Simulation summary

[DFT (PBE)] breithauptite (NiSb) (P63/mmc), +0.75% biaxial strain in the (0001) plane: volume = 18 Å³ per atom [experimental value: unstrained NiSb (P63/mmc): volume 17.22 Å³/atom (diffraction)]
[r2SCAN meta-GGA] orthorhombic MgO3Sn2 (Cmm2, #35): volume = 18 Å³ per atom
[DFT (PBEsol)] cubic AgMgTiTl (F-43m, #216): volume = 19 Å³ per atom
[DFT (PBEsol)] monoclinic BRbSe3 (P2_1/c, #14), biaxially strained by +0.8% in the (100) plane: volume = 27 Å³ per atom [experimental value: unstrained BRbSe3 (P21/c): volume 26.77 Å³/atom (diffraction)]